* cubic iron germanide: OFR2 largest atom-resolved magnetic moment 1.17 Bohr magnetons, net magnetization 0.50 T, abs(P(EF)) 78 %, lowest energy among non-FM spin configurations, referenced to FM 6 meV per magnetic atom [expt.: ordered moment 1 μB (cubic B20, for Fe, quoted from earlier work), net moment 0.5 μB/atom (on a bulk sample)]
* Co5Al [P4/mmm]: r2SCAN largest atom-resolved magnetic moment 2.01 Bohr magnetons, net magnetization 1.43 T, abs(P(EF)) 48 %, lowest energy among non-FM spin configurations, referenced to FM 30.4 meV per magnetic atom
* orthorhombic Ni₅Pt₃ [Cmmm]: r2SCAN largest atom-resolved magnetic moment 0.95 Bohr magnetons, net magnetization 0.64 T, abs(P(EF)) 71 %, lowest energy among non-FM spin configurations, referenced to FM 62 meV per magnetic atom
* orthorhombic Zr₂VAl₃ [Cmcm]: r2SCAN largest atom-resolved magnetic moment 2.04 Bohr magnetons, net magnetization 0.00 T, abs(P(EF)) 0.00 %, lowest energy among non-FM spin configurations, referenced to FM -328 meV per magnetic atom